1. RbVOBr4 (space group C2, monoclinic), neutral hydrogen interstitial (H_{i}), 28-atom host supercell: rVV10 (remark: doubtful) calculated widest gap near the Fermi level 0.488 eV
2. CdBiS2Cl (space group C2/m, monoclinic): LC-ωPBE calculated widest gap near the Fermi level 7.256 eV, calculated gap between filled and empty levels 7.256 eV
3. Ge8S3SeTe4 (space group Cm): optPBE-vdW calculated widest gap near the Fermi level 0.449 eV, calculated gap between filled and empty levels 0.449 eV
4. hexagonal BaTiO3 (space group P63/mmc), As substituting for O (site 1 of 2), 1 in 18: N12-SX (remark: doubtful) calculated widest gap near the Fermi level 1.022 eV, net spin moment of the cell 0.333 μB, largest spin moment on one atom 0.113 μB; vs experimental value: undoped BaTiO3 (perovskite, P4mm): band gap = 3.3 eV (approximate)
5. NiN2S2 (space group C2/m, monoclinic), neutral nitrogen vacancy (VN), 35-atom host supercell: HSE06 (remark: doubtful) calculated widest gap near the Fermi level 0.506 eV, net spin moment of the cell 0.000 μB, largest spin moment on one atom 0.001 μB
6. KAg2FeV2O8 (space group P-3), neutral V-on-Ag antisite, 42-atom cell: HSE06 (remark: not the ground state; doubtful) calculated widest gap near the Fermi level 1.423 eV
7. pyrite-type SnO2, zinc dopant on a tin site (ZnSn), 1 in every 16 substituted: optB88-vdW+U calculated widest gap near the Fermi level 0.996 eV, calculated gap between filled and empty levels 0.000 eV; vs experimental value: undoped SnO2 (rutile, P42/mnm): band gap = 3.8 eV (powder, UV-vis-NIR diffuse reflectance)
8. CrAlF6 (space group R-3): DD-r2SCANH calculated widest gap near the Fermi level 9.746 eV, calculated gap between filled and empty levels 9.746 eV, largest spin moment on one atom 2.618 μB